DFT results

Calculations on LiMgPtSn (F$\bar{4}$3m, #216) with GGA-PBEsol yield an elastic constant C$_{44}$ of 76.28 GPa, a ν$_H$ of 0.298, a longitudinal sound speed in the polycrystalline material of 4.272 km s⁻¹, a transverse acoustic velocity v$_T$ in polycrystalline form of 2.293 km s⁻¹ and a Θ$_D$ (elastic) of 299.4 K.
With rigid-ion Morse (force field), we obtain for ordered Zn$_2$Ge$_{0.5}$Si$_{0.5}$O$_4$ (P3m1, #156) an elastic constant C$_{44}$ of 58.08 GPa, a ν$_H$ of 0.356, a longitudinal sound speed in the polycrystalline material of 5.503 km s⁻¹, a transverse acoustic velocity v$_T$ in polycrystalline form of 2.600 km s⁻¹ and a Θ$_D$ (elastic) of 395.0 K.
Calculations on Ba$_2$NbO$_6$Zr (P4/mmm, #123) with SevenNet-0 (machine-learned potential) yield an elastic constant C$_{44}$ of 64.66 GPa, a ν$_H$ of 0.287, a longitudinal sound speed in the polycrystalline material of 6.372 km s⁻¹, a transverse acoustic velocity v$_T$ in polycrystalline form of 3.481 km s⁻¹ and a Θ$_D$ (elastic) of 469.4 K.
Calculations on ordered InP$_{0.25}$Sb$_{0.75}$ (P$\bar{4}$m2, #115) with WC yield an elastic constant C$_{44}$ of 28.32 GPa, a ν$_H$ of 0.297, an empirically estimated Vickers hardness of 3.351 GPa, a longitudinal sound speed in the polycrystalline material of 3.749 km s⁻¹, a transverse acoustic velocity v$_T$ in polycrystalline form of 2.015 km s⁻¹ and a Θ$_D$ (elastic) of 209.9 K.
With PET-OMat-S+D3(BJ) (machine-learned potential), we obtain for InP (R$\bar{3}$m, #166) an elastic constant C$_{44}$ of 26.71 GPa, a ν$_H$ of 0.284, an empirically estimated Vickers hardness of 4.464 GPa, a longitudinal sound speed in the polycrystalline material of 4.559 km s⁻¹, a transverse acoustic velocity v$_T$ in polycrystalline form of 2.505 km s⁻¹ and a Θ$_D$ (elastic) of 281.7 K. Experiment gives InP (F-43m) a Poisson's ratio of 0.36, a longitudinal speed of sound of 5.16 km/s, a transverse speed of sound of 3.1 km/s and a Debye temperature of 321 K. Experiment gives InP (cubic, F-43m) a Knoop hardness of 430 kgf/mm².
Calculations on ordered GaTe$_{0.5}$Se$_{0.5}$ (P$\bar{6}$m2, #187) with LDA yield an elastic constant C$_{44}$ of 10.06 GPa and a ν$_H$ of 0.260.
With PET-OMat-S (machine-learned potential), we obtain for Cu2GaVSe4 (I-4) an elastic constant C$_{44}$ of 25.85 GPa, a ν$_H$ of 0.359, a longitudinal sound speed in the polycrystalline material of 4.096 km s⁻¹, a transverse acoustic velocity v$_T$ in polycrystalline form of 1.919 km s⁻¹ and a Θ$_D$ (elastic) of 227.9 K.
Calculations on B$_5$Nb$_2$Ta$_2$W (R$\bar{3}$m, #166) with PET-OMat-S (machine-learned potential) yield an elastic constant C$_{44}$ of 195.6 GPa, a ν$_H$ of 0.240, a longitudinal sound speed in the polycrystalline material of 6.508 km s⁻¹, a transverse acoustic velocity v$_T$ in polycrystalline form of 3.808 km s⁻¹ and a Θ$_D$ (elastic) of 549.1 K.
Calculations on ordered Zr$_{0.75}$Ti$_{0.25}$SSe (P3m1, #156) with PET-MAD-S 1.6+D3(BJ) (machine-learned potential) yield an elastic constant C$_{44}$ of 10.08 GPa.
Calculations on ISe$_8$V$_2$ (I422, #97) with PET-MAD-S 1.6 (machine-learned potential) yield an elastic constant C$_{44}$ of 2.36 GPa.
With GGA-PBEsol, we obtain for AgAlCaLi (F$\bar{4}$3m, #216) an elastic constant C$_{44}$ of 17.55 GPa, a ν$_H$ of 0.368, a longitudinal sound speed in the polycrystalline material of 4.100 km s⁻¹, a transverse acoustic velocity v$_T$ in polycrystalline form of 1.873 km s⁻¹ and a Θ$_D$ (elastic) of 234.2 K.
Calculations on rutile TiO2 (P42/mnm) with PET-OMat-S (machine-learned potential) yield an elastic constant C$_{44}$ of 116.4 GPa, a ν$_H$ of 0.276, a longitudinal sound speed in the polycrystalline material of 9.297 km s⁻¹, a transverse acoustic velocity v$_T$ in polycrystalline form of 5.172 km s⁻¹ and a Θ$_D$ (elastic) of 778.2 K. Experimentally, TiO2 (P42/mnm) has a C44 of 126 GPa (rutile, single crystal, 298 K), a Poisson's ratio of 0.28 (rutile), a longitudinal speed of sound of 9.26 km/s (rutile, polycrystal, Hill average from single-crystal data), a transverse speed of sound of 5.14 km/s (Voigt-Reuss-Hill average of measured elastic constants) and a Debye temperature of 760 K (rutile).
Calculations on MoN$_5$Ti$_3$Zr (R3m, #160) with PET-OMat-S (machine-learned potential) yield an elastic constant C$_{44}$ of 171.2 GPa.
Calculations on chalcopyrite CuGaS$_2$ with PET-MAD-S 1.6 (machine-learned potential) yield an elastic constant C$_{44}$ of 47.09 GPa, a ν$_H$ of 0.315, a longitudinal sound speed in the polycrystalline material of 5.286 km s⁻¹, a transverse acoustic velocity v$_T$ in polycrystalline form of 2.749 km s⁻¹ and a Θ$_D$ (elastic) of 345.5 K. In experiments on it, the Debye temperature is 356 K (T to 0 K limit).
With SevenNet-l3i5 (machine-learned potential), we obtain for CaHf$_3$O$_9$Sr$_2$ (P4/mmm, #123) an elastic constant C$_{44}$ of 68.21 GPa, a ν$_H$ of 0.267, a longitudinal sound speed in the polycrystalline material of 6.397 km s⁻¹, a transverse acoustic velocity v$_T$ in polycrystalline form of 3.606 km s⁻¹ and a Θ$_D$ (elastic) of 494.6 K.
With PET-MAD-S 1.6 (machine-learned potential), we obtain for ordered ZnS$_{0.75}$Te$_{0.25}$ (P3m1, #156) an elastic constant C$_{44}$ of 26.50 GPa, a ν$_H$ of 0.297, a longitudinal sound speed in the polycrystalline material of 4.802 km s⁻¹, a transverse acoustic velocity v$_T$ in polycrystalline form of 2.580 km s⁻¹ and a Θ$_D$ (elastic) of 307.4 K.
With GGA-PBE, we obtain for ordered HgS$_{0.5}$Se$_{0.5}$ (R$\bar{3}$m, #166) (with the lattice vectors of Pb$_2$SSe) an elastic constant C$_{44}$ of -1.70 GPa.
With Stillinger-Weber (force field), we obtain for ordered ZnS$_{0.75}$Se$_{0.25}$ (P3m1, #156) an elastic constant C$_{44}$ of 26.69 GPa, a ν$_H$ of 0.347, a longitudinal sound speed in the polycrystalline material of 5.261 km s⁻¹, a transverse acoustic velocity v$_T$ in polycrystalline form of 2.543 km s⁻¹ and a Θ$_D$ (elastic) of 310.5 K.
Calculations on Ge$_2$PbSn (R3m, #160) with PET-OMat-S (machine-learned potential) yield an elastic constant C$_{44}$ of 19.82 GPa.
With PBE+SOC, we obtain for ordered Ba$_{0.25}$Sr$_{0.75}$ (Fm$\bar{3}$m, #225) an elastic constant C$_{44}$ of 12.01 GPa and a ν$_H$ of 0.282.
Calculations on GeZrN2 (R-3m) with GGA-PBE yield an elastic constant C$_{44}$ of 71.72 GPa, a ν$_H$ of 0.245, a longitudinal sound speed in the polycrystalline material of 6.770 km s⁻¹, a transverse acoustic velocity v$_T$ in polycrystalline form of 3.934 km s⁻¹ and a Θ$_D$ (elastic) of 551.3 K.
With MACE-MPA-0 (machine-learned potential), we obtain for Nb2Se5 (I4/mmm) an elastic constant C$_{44}$ of 4.82 GPa.
Calculations on Cu (Fm$\bar{3}$m, #225) with GGA-PBE yield an elastic constant C$_{44}$ of 74.14 GPa, a ν$_H$ of 0.340, a longitudinal sound speed in the polycrystalline material of 4.780 km s⁻¹, a transverse acoustic velocity v$_T$ in polycrystalline form of 2.351 km s⁻¹ and a Θ$_D$ (elastic) of 341.5 K. Experimentally, it has a C44 of 75.4 GPa (fcc), a Poisson's ratio of 0.36 (>99.95% purity), a longitudinal speed of sound of 4760 m/s (298 K, annealed), a transverse speed of sound of 2.325 km/s (298 K, annealed) and a Debye temperature of 342 K (from elastic constants).
With MS2, we obtain for CsCl-type AlRh an elastic constant C$_{44}$ of 125.2 GPa, an intraband plasma frequency ω$_p$ (isotropic average) of 4.693 eV, a mean ρ$_0$ × λ over crystal directions of 18.68 10⁻¹⁶ Ω m², a ν$_H$ of 0.289, a longitudinal sound speed in the polycrystalline material of 6.604 km s⁻¹ and a transverse acoustic velocity v$_T$ in polycrystalline form of 3.597 km s⁻¹.